Simulation summary

DFT-PBEsol run on lime (calcium oxide), -1.6% uniaxial deformation along [111] finished: lattice constant a = 4.763 Å, density = 3.448 g/cm³, mean distance to the nearest neighbour = 2.381 Å, shortest distance from Ca to its first shell of neighbours = 2.381 Å, longest distance from Ca to its first shell of neighbours = 2.381 Å, mean transverse strain = 0.381 %; vs experiment: unstrained CaO (Fm-3m): density 3.3 g/cm³ (298 K); unstrained CaO (cubic, Fm-3m): a = 4.81 Å (powder, 298 K, X-ray diffraction)
DFT-PBEsol run on tetragonal KMgBi in No. 129 finished: lattice constant a = 4.870 Å, lattice constant c = 8.349 Å, density = 4.568 g/cm³, mean distance to the nearest neighbour = 3.204 Å; vs experiment: a = 4.881, c = 8.382 Å
DFT-PBEsol run on Ge5Si in P3m1, +0.75% biaxial strain in the (11-20) plane finished: lattice constant a = 4.010 Å, lattice constant c = 9.834 Å, density = 4.771 g/cm³, mean distance to the nearest neighbour = 2.439 Å, shortest distance from Ge to its first shell of neighbours = 2.418 Å, longest distance from Ge to its first shell of neighbours = 2.479 Å
DFT-PBEsol run on tetragonal ordered In0.5Ga0.5N in No. 115 finished: lattice constant a = 3.335 Å, lattice constant c = 4.777 Å, density = 6.644 g/cm³, mean distance to the nearest neighbour = 2.014 Å
DFT-PBEsol run on rock-salt hafnium carbide in No. 225 finished: lattice constant a = 4.605 Å, density = 12.96 g/cm³, mean distance to the nearest neighbour = 2.303 Å, mean distance from Hf to its 6 nearest neighbours = 2.303 Å; vs experiment: a = 4.636 Å (B1 (NaCl), MC_x), density 12.7 g/cm³ (ceramic, 298 K)
DFT-r2SCAN run on orthorhombic ordered Ge0.25Si0.75 in No. 42 finished: lattice constant a = 3.878 Å, lattice constant b = 9.441 Å, lattice constant c = 9.547 Å, density = 2.981 g/cm³, mean distance to the nearest neighbour = 2.362 Å, shortest distance from Ge to its first shell of neighbours = 2.381 Å
DFT-PBEsol run on cubic LaZn in No. 221, P = 4 GPa finished: lattice constant a = 3.608 Å, density = 7.224 g/cm³, mean distance to the nearest neighbour = 3.124 Å, shortest distance from La to its first shell of neighbours = 3.124 Å, longest distance from La to its first shell of neighbours = 3.124 Å, change in volume = -6.380 %; vs experiment: LaZn (B2, Pm-3m) at ambient pressure: a = 3.76 Å
DFT-PBEsol run on B20 PdGa finished: lattice constant a = 4.880 Å, density = 10.07 g/cm³, mean distance to the nearest neighbour = 2.532 Å; vs experiment: a = 4.897 Å (295 K, Guinier powder X-ray diffraction)
DFT-PBEsol run on AlB2-type ZrB2 in P6/mmm, at 2.5 GPa finished: lattice constant a = 3.147 Å, lattice constant c = 3.495 Å, density = 6.252 g/cm³, mean distance to the nearest neighbour = 2.051 Å, shortest distance from B to its first shell of neighbours = 1.817 Å, longest distance from B to its first shell of neighbours = 1.817 Å; vs experiment: ZrB2 (AlB2 type, P6/mmm) at ambient pressure: density 6.09 g/cm³ (X-ray density); ZrB2 (C32 (AlB2 type), P6/mmm) at ambient pressure: a = 3.169, c = 3.531 Å
DFT-PBEsol run on B3N2As in I-4m2, -1.6% biaxial strain in the (001) plane finished: lattice constant a = 2.786 Å, lattice constant c = 12.22 Å, density = 4.740 g/cm³, mean distance to the nearest neighbour = 1.682 Å, shortest distance from As to its first shell of neighbours = 1.943 Å, longest distance from As to its first shell of neighbours = 1.943 Å
DFT-PBEsol run on Al in Fm-3m, at 10 GPa finished: lattice constant a = 3.887 Å, density = 3.052 g/cm³, mean distance to the nearest neighbour = 2.748 Å, shortest distance from Al to its first shell of neighbours = 2.748 Å, longest distance from Al to its first shell of neighbours = 2.748 Å, change in volume = -9.233 %; vs experiment: Al (Fm-3m) at ambient pressure: a = 4.05 Å, density 2.7 g/cm³ (cast)
DFT-PBEsol run on cubic barium fluoride in No. 225, P = 4 GPa finished: lattice constant a = 6.018 Å, density = 5.343 g/cm³, mean distance to the nearest neighbour = 2.606 Å, shortest distance from Ba to its first shell of neighbours = 2.606 Å, longest distance from Ba to its first shell of neighbours = 2.606 Å, change in volume = -5.413 %; vs experiment: BaF2 (CaF2 type, Fm-3m) at ambient pressure: density 4.9 g/cm³ (powder, 300 K, X-ray diffraction); BaF2 (cubic, Fm-3m) at ambient pressure: a = 6.2 Å (300 K)
DFT-PBEsol run on Li2O in Fm-3m, +1.2% biaxial strain in the (111) plane finished: lattice constant a = 4.612 Å, density = 2.023 g/cm³, mean distance to the nearest neighbour = 1.974 Å, shortest distance from O to its first shell of neighbours = 1.974 Å, longest distance from O to its first shell of neighbours = 2.005 Å, strain normal to the (111) plane = -0.659 %; vs experiment: unstrained Li2O (Fm-3m): density 2.013 g/cm³ (given as specific gravity); unstrained Li2O (anti-fluorite, Fm-3m): a = 4.611 Å (298 K)
DFT-PBEsol run on cubic CaF2 (calcium fluoride) in No. 225 finished: lattice constant a = 5.427 Å, density = 3.245 g/cm³, mean distance to the nearest neighbour = 2.350 Å, shortest distance from F to its first shell of neighbours = 2.350 Å, longest distance from F to its first shell of neighbours = 2.350 Å; vs experiment: a = 5.464 Å (fcc, 298 K), density 3.18 g/cm³ (CaF2 type)
DFT-r2SCAN run on tetragonal NbSiAs in No. 129 finished: lattice constant a = 3.503 Å, lattice constant c = 7.920 Å, density = 6.694 g/cm³, mean distance to the nearest neighbour = 2.612 Å; vs experiment: a = 3.491, c = 7.899 Å
DFT-PBEsol run on Na2HgO2 in I4/mmm, -3% biaxial strain in the (001) plane finished: lattice constant a = 3.306 Å, lattice constant c = 13.42 Å, density = 6.305 g/cm³, mean distance to the nearest neighbour = 2.133 Å, strain normal to the (001) plane = 0.881 %; vs experiment: unstrained Na2HgO2 (I4/mmm): a = 3.42, c = 13.32 Å (diffraction)
DFT-PBEsol run on CsCl-type ZrRu finished: lattice constant a = 3.232 Å, density = 9.456 g/cm³, mean distance to the nearest neighbour = 2.799 Å; vs experiment: a = 3.253 Å (diffraction)
DFT-PBEsol run on t-zirconia finished: lattice constant a = 3.585 Å, lattice constant c = 5.178 Å, density = 6.149 g/cm³, mean distance to the nearest neighbour = 2.074 Å, shortest distance from O to its first shell of neighbours = 2.074 Å, longest distance from O to its first shell of neighbours = 2.074 Å; vs experiment: a = 5.11 Å (tetragonal, face-centred fluorite-type cell), density 6.0939 g/cm³ (tetragonal)
DFT-PBEsol run on tetragonal ordered InP0.5Sb0.5 in No. 115 finished: lattice constant a = 4.379 Å, lattice constant c = 6.215 Å, density = 5.328 g/cm³, mean distance to the nearest neighbour = 2.642 Å
DFT-r2SCAN run on delafossite LaCuO2 finished: lattice constant a = 3.845 Å, lattice constant c = 16.95 Å, density = 5.383 g/cm³, mean distance to the nearest neighbour = 1.964 Å; vs experiment: a = 3.83, c = 17.1 Å (diffraction)
DFT-PBEsol run on tetragonal ordered Mg0.75Zn0.25O in No. 123, (001) in-plane biaxial strain of -1.6% finished: lattice constant a = 2.944 Å, lattice constant c = 8.559 Å, density = 4.527 g/cm³, mean distance to the nearest neighbour = 2.082 Å, shortest distance from O to its first shell of neighbours = 2.082 Å, longest distance from O to its first shell of neighbours = 2.164 Å
DFT-PBEsol run on trigonal ordered Sc0.5Ga0.5N in No. 156, P = 15 GPa finished: lattice constant a = 3.323 Å, lattice constant c = 4.898 Å, density = 5.060 g/cm³, mean distance to the nearest neighbour = 1.940 Å, shortest distance from Ga to its first shell of neighbours = 1.910 Å, longest distance from Ga to its first shell of neighbours = 1.961 Å
DFT-PBEsol run on tetragonal ordered CdSe0.5Te0.5 in No. 115 finished: lattice constant a = 4.458 Å, lattice constant c = 6.268 Å, density = 5.750 g/cm³, mean distance to the nearest neighbour = 2.695 Å
DFT-PBEsol run on cubic RuSe2 (ruthenium diselenide) in No. 205 finished: lattice constant a = 5.919 Å, density = 8.296 g/cm³, mean distance to the nearest neighbour = 2.461 Å; vs experiment: a = 5.93 Å (C2 (pyrite type), diffraction), density 8.25 g/cm³ (pyrite)